First-principles data

brucite (Mg(OH)2) was studied in r2SCAN, where its K0 equals 54 GPa. Experiment gives it a bulk modulus of 42 GPa (brucite).
Within optB88-vdW, Reuss's bound, as under hydrostatic pressure, orthorhombic CsPbBr3 (remark: it relaxed far from the starting structure) is found to have a K0 of 16 GPa. When it is measured, the bulk modulus is 15 GPa (orange 3D perovskite, single crystal, high-pressure single-crystal XRD).
orthorhombic CrAs was studied in vdW-DF2, where its K0 equals 80 GPa.
delta-MoN in P63mc was studied in PBEsol, Reuss's bound at 300 K, on the crystal relaxed again in that, where its K0 equals 348 GPa. In experiments on it, the bulk modulus is 360 GPa (polycrystal, ultrasonic velocities).
Ba in Im-3m was studied in revTPSS, where its K0 equals 9 GPa. As measured, it has a bulk modulus of 9.4 GPa (experimental value quoted from the phonon study of Mizuki et al. 1985).
zircon-type BiVO4 was studied in r2SCAN, Reuss's bound, as under hydrostatic pressure, where its K0 equals 120 GPa. Experimentally, BiVO4 (C2/c) has a bulk modulus of 150 GPa.
zinc-blende CuCl was studied in r2SCANh, where its K0 equals 55 GPa. In the lab, it shows a bulk modulus of 39.3 GPa (sphalerite).
Within r2SCAN, Reuss's bound, as under hydrostatic pressure, tetragonal CsPb2Br5 in I4/mcm is found to have a K0 of 13 GPa. When it is measured, the bulk modulus is 11.5 GPa (tetragonal layered, high-pressure diffraction).
KPb2Cl5 in P2_1/c was studied in PBE0, Reuss's bound, as under hydrostatic pressure (remark: it relaxed far from the starting structure), where its K0 equals 17 GPa.
Within BEEF-vdW, pyrochlore Y2Ti2O7 in Fd-3m is found to have a K0 of 180 GPa. As measured, it has a bulk modulus of 204 GPa (high-pressure X-ray diffraction).
La3S4 in I-43d was studied in r2SCAN, Reuss's bound at 300 K, where its K0 equals 73 GPa. Experimentally, it has a bulk modulus of 71.3 GPa (experimental value quoted in Table 1).
Within PBE+D3, Gd3Ga5O12 in Ia-3d is found to have a K0 of 159 GPa. Experiment gives Gd3Ga5O12 (Ia-3d) a bulk modulus of 171 GPa (garnet).